Calculated properties

| Formula | Symmetry | System | Theory | Remark | Result | observed |
|---|---|---|---|---|---|---|
| SrMg2In6 | Immm | (100) surface, 4.4 Å film | r²SCAN | - | surface formation energy 0.60 J/m² | - |
| TiNbC | R-3m | neutral Nb vacancy (VNb), 24-atom supercell, referenced to the pure elements | PET-MAD-S 1.6 (machine-learned potential) | - | E_f 4.75 eV | - |
| PdZrWSe6 | - | neutral Se vacancy (site 2 of 6) in a sheet, 27-atom cell, from the pure elements | r2SCAN+SOC | doubtful: it includes the strain energy of another functional's geometry | E_f 1.27 eV | - |
| Zr2Fe2In | P4/mbm | Na substituting for Zr, 1 in 12 | HSE12s | - | DOS within ~0.4 eV of E_F 0.438 states/eV per atom; spin polarization around the Fermi energy 5.08 %; total magnetization of the cell 32.05 Bohr magnetons; maximum local spin moment 3.482 Bohr magnetons | - |
| beta′-MoO3 | P21/c | Co substituting for Mo (site 1 of 2), 1 in 8 | PBEsol | doubtful: the cell isn't fully relaxed | substitution energy E_sub 7.92 eV | - |
| SrLaRu2Ge2 | P4mm | Ga atom occupying a Ge lattice site (GaGe) (site 1 of 2), 1 of 8 replaced | PBEsol | - | substitution energy E_sub 0.56 eV | - |
| RuRh4Pt4 | I4/mmm | (100) surface, 12.2 Å thick layer | HSE06 | - | calculated electronic band gap 0.00 eV | - |
| LaIr2CoAl4 | R-3m | - | r2SCAN-L | - | DOS within ~0.4 eV of E_F 0.430 states/eV per atom | - |
| MgMoO4 | C2/c | S substituting for O (2-fold site), 1 in 24 | LDA | - | calculated largest eigenvalue gap in the neighborhood of the Fermi level 2.232 eV; calculated energy gap between occupied and unoccupied states 2.232 eV | undoped MgMoO4 (C2/m): band gap = 4.97 eV (single crystal, optical absorption edge) |
| BiGaSe3 | P21/m | - | PBEsol | - | min. internuclear distance 2.333 Å | - |
| RhPt3 | R-3m | (11-20) surface, 8.2 Å film | HSE06 | doubtful: it includes the strain energy of another functional's geometry | surface formation energy 2.16 J/m² | - |
| Hf2PtS3Se3 | Cm | sheet, 2 layers | MS1 | doubtful | ionisation energy 5.83 eV | - |
| ZrTiSi | - | (001) thin film, approximately 7 Å thick, indexed in the ordered unit cell, with V on the outermost Zr sites | MS-PBEl | doubtful | total magnetic moment per atom 0.18 Bohr magnetons per atom | - |
| Ta2AlC MAX phase | P63/mmc | neutral H interstitial (H_{i}), 32-atom supercell, referenced to the pure elements | revTPSS | doubtful: it includes the strain energy of another functional's geometry | E_f 0.45 eV | - |
| NiAuSn6 | R-3 | - | TM | - | calculated electronic band gap 0.00 eV | - |
| LaPdSb2 | P4/nmm | - | r²SCAN | - | DOS within ~0.2 eV of E_F 0.629 states/eV per atom | - |
| Co4Pt5Ni4 | I4/m | - | EAM (force field) | - | bulk modulus B_0 201 GPa | - |
| Cu4As | I4/m | (110) surface, 8.2 Å thick layer | LDA | - | DOS within ~0.2 eV of E_F 0.351 states/eV per atom | - |
| Pd6ZnBi | P4/mmm | neutral Zn vacancy (VZn), 32 atoms per supercell | r²SCAN | - | average outward displacement of the defect's nearest neighbors 0.003 Å; largest displacement magnitude among host-lattice atoms 0.123 Å | - |
| Ta2Co6B | Fm-3m | (111) surface, 16.9 Å film | PBEsol | - | work function Φ 5.22 eV | - |
| Y2GaSi2 | P4/mbm | neutral H interstitial (H_{i}), 30 atoms per supercell | r²SCAN | - | DOS within ~0.4 eV of E_F 0.341 states/eV per atom | - |
| ordered Sc0.25In0.25Al0.5N | C2/m | (010) surface, 6.1 Å thick layer | HISS | doubtful: it includes the strain energy of another functional's geometry | surface formation energy 2.32 J/m² | - |
| FeRhCoGa | F-43m | (110) surface, 4.1 Å thick layer | HSE06 | - | DOS within ~0.2 eV of E_F 0.304 states/eV per atom; maximum local spin moment 3.482 Bohr magnetons | - |
| Ta3W | P4/mmm | Hf atom occupying a W lattice site (HfW), 1 of 8 replaced | mTASK | - | DOS within ~0.4 eV of E_F 0.994 states/eV per atom | - |
| SrAlSi2 | P-3m1 | Sn atom occupying an Al lattice site (SnAl), doped with 5.56% tin | WC | - | DOS within ~0.4 eV of E_F 0.218 states/eV per atom | - |
| Ni3AuInBi | P3m1 | - | r²SCAN | - | ΔH_f 0.09 eV atom⁻¹ | - |
| YMnPt6 | P4/mmm | Zn substituting for Pt (next to 4 Mn and 8 Pt), 1 in 24 | HSE06 | doubtful | total magnetization of the cell 20.64 Bohr magnetons | - |
| Cd3Hg2STe4 | R3m | - | r²SCAN | doubtful: the gap is so narrow that the bands may be inverted | reciprocal of the direction-averaged inverse hole effective mass 0.069 m₀ | - |
| Sc5AsSe5 | C2/m | - | PBEsol | - | DOS within ~0.4 eV of E_F 0.327 states/eV per atom; Voigt–Reuss–Hill shear modulus 50.22 GPa; E_Hill 123.3 GPa; Poisson's ratio (Hill) 0.227; polycrystalline longitudinal elastic wave velocity v_l 5.348 km s⁻¹; polycrystalline transverse sound velocity 3.177 km s⁻¹ | - |
| K2NiF4-type Ba2ZrO4 | - | C atom occupying an O lattice site (CO) (next to 2 Zr), 1 of 20 replaced | DD-r2SCANH | doubtful: differences from other cells or methods may come from unequal k-meshes, smearings or other settings | maximum local spin moment 1.208 Bohr magnetons | - |
| Ti3MoRuCo | P4mm | neutral Ti vacancy (VTi) (next to 4 Co, 4 Ru and 6 Ti), 24-atom supercell, referenced to the pure elements | HSE06 | doubtful: it includes the strain energy of another functional's geometry | E_f 2.01 eV | - |
| Zr3Pd2Zn7 | C2/m | neutral Pd vacancy, 36-atom cell | HISS | - | DOS within ~0.4 eV of E_F 0.595 states/eV per atom | - |